Calculated properties

Calculations on GaB4As5 (Cm) with MACE-MPA-0 (machine-learned potential) yield an E_f of 0.05 eV per atom.
In experiments on BN (hexagonal (layered), P63/mmc), the smallest direct gap is 6.42 eV (film, 300 K, photocurrent excitation spectroscopy). With r2SCAN, we obtain for wurtzite boron nitride ([11-20] axis strained uniaxially by -4.5%) a calculated smallest direct gap of 8.355 eV.
With r2SCAN, we obtain for SnPb3S4 (#166) (at 6 GPa) a ΔV/V_0 of -8.355 %.
Calculations on AlNiMnW (#216) (applied [001]–[110] shear of +1.5%) with PET-OMat-S (machine-learned potential) (remark: without LO-TO splitting) yield a highest optical phonon frequency at Γ of 327 cm-1.
With HSE06, we obtain for PbBaC4N4S4 (#5) a lattice parameter a of 10.51 Å, a unit cell dimension b of 6.602 Å, a unit-cell edge length c of 8.535 Å, a ρ of 3.234 g/cm^3, an average nearest-neighbor distance of 1.528 Å and a β angle of the conventional unit cell of 89.61 degrees.
Calculations on MgZnSe2 (P-4m2) (+1.5% biaxial strain in the (001) plane) with PBEsol yield an atomic volume of 24.4 Å^3/atom.
With PET-OMAD-S (machine-learned potential), we obtain for ordered Hg0.4Zn0.6S0.4Se0.6 (#160) a K_0 of 60 GPa.
Calculations on YNbO4 (P2/c) with PBEsol yield a lowest Γ-point phonon frequency excluding acoustic modes (imaginary reported as negative) of 142.7 cm-1.
Calculations on Zn2AuYGe (#107) with AM05 yield a calculated bandgap energy of 0.00 eV.
Experimentally, Cu3AsSe4 (I-42m) at ambient pressure has a band gap of 0.88 eV (298 K). Calculations on Cu3AsSe4 (#215) (at 1.5 GPa) with rMS-RPBEl yield a calculated bandgap energy of 0.00 eV.
Calculations on ordered Cs0.5Rb0.5NaSe (#99) with r²SCAN+D3(BJ) (remark: without LO-TO splitting) yield a highest optical phonon frequency at Γ of 200 cm-1.
With PBEsol, we obtain for ordered Hg0.125Cd0.125Zn0.75Se (#111) a second-order elastic constant C13 of 51.39 GPa, a second-order elastic constant C33 of 81.04 GPa, a second-order elastic constant C44 of 33.14 GPa, a Hill-averaged Poisson ratio of 0.327, a v_L (polycrystal) of 3.998 km/s and an aggregate shear-wave velocity V_S of 2.028 km/s.
Calculations on strontium tin oxide (#63) ([100] axis strained uniaxially by -1.6%) with r2SCAN yield a distance from Sr to its farthest first-shell neighbor of 2.640 Å and an average strain perpendicular to the loading direction of 0.271 %.
With r2SCAN, we obtain for NiCoRh2 (#12) a DOS near E_F (about ±0.2 eV) of 0.940 states/eV per atom, an avg. Fermi velocity v_F of 3.970 10⁵ m/s, a spin polarization near the Fermi level of -48.26 % and a largest atomic spin magnetic moment of 2.211 μ_B.
Calculations on ordered Sc0.5Al0.5N (#166) ([11-20] axis strained uniaxially by -0.8%) with PET-OMAD-S (machine-learned potential) yield an E_strained − E_unstrained of 0.765 meV atom⁻¹ and a stress along the uniaxial loading direction (positive for tension) of -3.162 GPa.
With r²SCAN+SOC, we obtain for ordered BaHf0.5Ti0.5RhAs2 (#21) (using the Ba2HfTiRh2P4 cell parameters) a DOS near E_F (about ±0.2 eV) of 0.394 states/eV per atom.
With optB88-vdW, we obtain for L12 Rh3V ([001] axis strained uniaxially by +1.2%) a DOS near E_F (about ±0.2 eV) of 0.648 states/eV per atom, an avg. Fermi velocity v_F of 4.659 10⁵ m/s, an E_strained − E_unstrained of 1.801 meV atom⁻¹ and a stress along the uniaxial loading direction (positive for tension) of 3.600 GPa.
Calculations on VTa2HfC2 (#6) (using the TiTa2VC2 cell parameters) with PBEsol yield a DOS near E_F (about ±0.2 eV) of 0.365 states/eV per atom, a polarization-averaged intraband plasma energy of 3.538 eV and an orientation-averaged ρλ product of 17.84 10⁻¹⁶ Ω m².
With PET-OMat-S (machine-learned potential), we obtain for Ni2Cu2PdSc (#44) a VRH shear modulus G of 64.83 GPa, a Young's modulus (Voigt–Reuss–Hill average) of 169.7 GPa, a highest phonon frequency at q = 0 for the cell used in the calculation of 353.4 cm-1, an alloy formation enthalpy from the F-43m parent compounds ScPdNi4 and ScPdCu4 of -12.99 meV atom⁻¹, a Hill-averaged Poisson ratio of 0.309 and a v_L (polycrystal) of 5.335 km/s.
Calculations on Cu5Nb (#216) (at 6 GPa) with optB86b-vdW yield an atomic volume of 12.4 Å^3/atom.
Calculations on ZnY3 (#123) with r2SCAN yield a lattice parameter a of 3.578 Å, a unit-cell edge length c of 8.827 Å, a ρ of 4.881 g/cm^3, an average nearest-neighbor distance of 3.202 Å and a mean bond length at the Zn site for 8-fold coordination of 3.076 Å.
With PBEsol, we obtain for PtAl4Ga (P4/mmm) an atomic volume of 17.6 Å^3/atom.
With HSE06+BSE, we obtain for BiK2YSeS3 (#6) a real part of the complex refractive index at 589 nm with excitonic effects of 2.934.
With PBEsol, we obtain for Ir2Ti2Ca (#139) a lattice parameter a of 4.195 Å, a unit-cell edge length c of 10.79 Å, a ρ of 9.100 g/cm^3 and an average nearest-neighbor distance of 2.666 Å.